{"compound": "Sn3Ge5", "space_group": "Pmm2", "system": "neutral germanium vacancy (site 1 of 3), 32-atom host supercell, Sn-rich regime", "method": "DFT-PBEsol", "energy of formation [eV]": 1.68}
{"compound": "Fe4Co3Ni3", "space_group": "Pm", "system": "neutral cobalt vacancy (next to 4 Co, 2 Fe and 6 Ni), 40 atoms/cell", "method": "r2SCAN+rVV10", "remark": "doubtful: the cells may differ in a second way, such as a distortion that only some of them made, so their differences needn't come from the stated change", "N(E) within ~0.4 eV of EF [states/eV per atom]": 0.750, "spin polarisation in the vicinity of the Fermi level [%]": -65.72, "total spin moment ms of the cell [μ_B]": 73.64, "largest single-site spin moment (m_max) [μ_B]": 3.031}
{"compound": "WIr2Rh", "space_group": "Amm2", "system": "neutral tungsten vacancy (site 1 of 2), 32 atoms/cell", "method": "DFT-PBEsol", "N(E) within ~0.4 eV of EF [states/eV per atom]": 0.607}
{"compound": "strontium peroxide", "space_group": "Cmcm", "system": "(100) surface, 5.2 Å thick layer", "method": "HSE12", "remark": "doubtful: it includes the strain energy of another functional's geometry", "E_surf [J/m^2]": 0.38}
{"compound": "AgAlSiTe4", "space_group": "I-4", "system": "neutral tellurium-on-silver antisite, 35 atoms/cell", "method": "r2SCAN+rVV10", "total spin moment ms of the cell [μ_B]": 1, "largest single-site spin moment (m_max) [μ_B]": 0.345}
{"compound": "Pd5AgSn3", "space_group": "P63/mcm", "system": "(10-10) surface, 13.7 Å film", "method": "HSE12s", "work function φ [eV]": 4.73}
{"compound": "Ca3AsClBr2", "space_group": "P4/mmm", "system": "germanium-on-arsenic substitution, substituted fraction x = 1/4", "method": "r2SCAN+rVV10", "total spin moment ms of the cell [μ_B]": 1, "largest single-site spin moment (m_max) [μ_B]": 0.420}
{"compound": "α-molybdenum diboride", "method": "r2SCAN+rVV10", "N(E) within ~0.4 eV of EF [states/eV per atom]": 0.468}
{"compound": "CuI2O6", "space_group": "P2_1", "method": "DFT-HSE06", "theoretical HOMO-LUMO energy gap ΔEHL [eV]": 3.485, "largest single-site spin moment (m_max) [μ_B]": 0.766}
{"compound": "MgPtAs", "space_group": "F-43m", "method": "DFT-PBEsol", "remark": "without LO-TO splitting", "maximum zone-center phonon frequency (no LO-TO splitting) [cm⁻¹]": 265}
{"compound": "Sb2SeTe2", "space_group": "Pnma", "system": "arsenic-on-selenium substitution, substituted fraction x = 1/8", "experiment": "undoped Sb2SeTe2 (alloy, R-3m): band gap 0.24 eV (300 K, infrared transmission)", "method": "r2SCANh", "remark": "doubtful: it relaxed to a cell whose proportions differ from the given one's by over 8%", "theoretical largest gap near EF [eV]": 0.602, "theoretical HOMO-LUMO energy gap ΔEHL [eV]": 0.602, "total spin moment ms of the cell [μ_B]": 1, "largest single-site spin moment (m_max) [μ_B]": 0.485}
{"compound": "Ta2Nb5Rh", "space_group": "I4/mmm", "system": "neutral rhodium-on-niobium antisite (next to 2 Nb, 2 Rh and 4 Ta), 32-atom cell, chemical potentials of the pure elements", "method": "DFT-r2SCAN", "energy of formation [eV]": -0.52}
{"compound": "BaCa3Pd", "space_group": "P63/mmc", "system": "(10-10) surface, 14.1 Å film", "method": "DFT-r2SCAN", "E_surf [J/m^2]": 0.39}
{"compound": "Ta3W2Mo", "space_group": "Cmmm", "system": "neutral Ta-on-W antisite (site 2 of 3), 36-atom cell, from the pure elements", "method": "DFT-HSE06", "remark": "doubtful: it includes the strain energy of another functional's geometry", "energy of formation [eV]": 0.29}
{"compound": "RhPdAgIn", "space_group": "F-43m", "system": "(110) surface, 6.7 Å thick layer", "method": "r2SCAN-L", "work function φ [eV]": 4.61}
{"compound": "YPt2Ga", "system": "(10-10) surface slab, approximately 11 Å thick, indexed in the ordered unit cell, with Au on the outermost Pt sites", "method": "v2-sregTM", "N(E) within ~0.2 eV of EF [states/eV per atom]": 0.528}